Calculated properties

## CdAg3 (space group #194), biaxial ε_∥ = +1.5%, (0001) plane
GGA-PBEsol results
mean atomic volume: 17.6 Å³ per atom

## SiP2O7 (space group P63/m), -1% biaxial strain in the (0001) plane
GGA-PBEsol results
mean atomic volume: 11.5 Å³ per atom
experiment: unstrained SiP2O7 (P21/c): volume = 11.01 Å³/atom (diffraction)

## CeCu2Sn2 (space group #139)
HSE results
mean atomic volume: 21.5 Å³ per atom

## Cu3Ni3Cd2 (space group #47)
MACE-MPA-0 (machine-learned potential) results
mean atomic volume: 13.5 Å³ per atom

## Ta2SnTe4 (space group #44)
GGA-PBEsol results
mean atomic volume: 27.3 Å³ per atom

## ZrPtSi (space group #62)
r²SCAN+SOC results
mean atomic volume: 16.3 Å³ per atom
experiment: volume = 16.17 Å³/atom (295 K, diffraction)

## Sc4O (space group #64)
GGA-PBEsol results
mean atomic volume: 18.6 Å³ per atom

## VPtS4 (space group P2/m)
rev-vdW-DF2 results
mean atomic volume: 18.1 Å³ per atom